{"compound": "film of tetragonal germanium dioxide (110) on orthorhombic Ba3P4(010), coincidence cell 2", "method": "r²SCAN+rVV10 with HSE06 band edges", "valence offset (film less substrate) [eV]": -3.08, "conduction offset (film less substrate) [eV]": -0.402}
{"compound": "tetragonal tin(110)/rhombohedral PtTe(0001) stack, coincidence cell 2", "method": "r²SCAN+rVV10", "work of separation [J/m²]": 0.579, "shortest distance across [Å]": 3.05, "contact potential [eV]": -0.311}
{"compound": "rhombohedral bismuth telluride (0001)/tetragonal tungsten trioxide (001) stack", "method": "r²SCAN+rVV10", "work of separation [J/m²]": 0.227, "shortest distance across [Å]": 3.06, "interface dipole [eV]": -1.38}
{"compound": "film of triclinic HZO(001) [baddeleyite (001)] on monoclinic yttrium tantalate (001)", "method": "r²SCAN+rVV10 with HSE06 band edges", "valence offset (film less substrate) [eV]": 0.405, "conduction offset (film less substrate) [eV]": 0.141}
{"compound": "ilmenite-type lithium metaniobate", "method": "r²SCAN", "magnetic moment [μB per atom]": 0.0}
{"compound": "tetragonal copper gallium sulfide (110)/rock-salt magnesium oxide (100) stack", "method": "r²SCAN+rVV10", "work of separation [J/m²]": 0.427, "shortest distance across [Å]": 1.92, "interface dipole [eV]": 1.24}
{"compound": "cubic FeNi3(110) deposited on hexagonal aluminum nitride (11-20)", "method": "r²SCAN+rVV10 with HSE06 band edges", "remark": "this method failed a lab check: a barrier's change between two metals on one substrate", "electron barrier [eV]": 3.14, "hole barrier [eV]": 2.51}
{"compound": "film of antiperovskite Na3OCl(100) on orthorhombic barium zinc fluoride (010)", "method": "r²SCAN+rVV10 with HSE06 band edges", "valence offset (film less substrate) [eV]": 3.47, "conduction offset (film less substrate) [eV]": -0.0321}
{"compound": "monoclinic indium pyrosilicate", "space_group": "#14", "method": "r²SCAN", "volume [Å³ per atom]": 12, "measured": "In2Si2O7 (C2/m): volume = 11.89 Å³/atom (300 K, diffraction)"}
{"compound": "GdGaO3", "space_group": "Pnma", "method": "r²SCAN", "shear modulus [GPa]": 91, "Young's modulus [GPa]": 235}
{"compound": "orthorhombic Mg2ZnO3", "space_group": "#71", "method": "r²SCAN", "magnetic moment [μB per atom]": 0.0}
{"compound": "Fm-3m Al(111) on I4/mcm TlInTe2(110), fit 2", "method": "r²SCAN+rVV10 with HSE06 band edges", "remark": "this method failed a lab check: a barrier's change between two metals on one substrate", "electron barrier [eV]": 0.297, "hole barrier [eV]": 0.615}
{"compound": "cubic nickel monoaluminide (111) deposited on tetragonal potassium tetrachloropalladate(II) (100)", "method": "r²SCAN+rVV10 with HSE06 band edges", "remark": "this method failed a lab check: a barrier's change between two metals on one substrate", "electron barrier [eV]": 0.935, "hole barrier [eV]": 2.11}
{"compound": "tetragonal tin(100)/bcc chromium(110) stack, coincidence cell 4", "method": "r²SCAN+rVV10", "work of separation [J/m²]": 2.67, "shortest distance across [Å]": 2.72, "contact potential [eV]": -0.673}
{"compound": "cubic Mo3Ga(110) deposited on orthorhombic Sr3GeO(100)", "method": "r²SCAN+rVV10 with HSE06 band edges", "remark": "this method failed a lab check: a barrier's change between two metals on one substrate", "electron barrier [eV]": 0.447, "hole barrier [eV]": 0.211}
{"compound": "cubic gallium antimonide (110)/cubic copper tantalum sulfide (110) stack", "method": "r²SCAN+rVV10", "work of separation [J/m²]": 0.638, "shortest distance across [Å]": 2.43, "interface dipole [eV]": 0.254}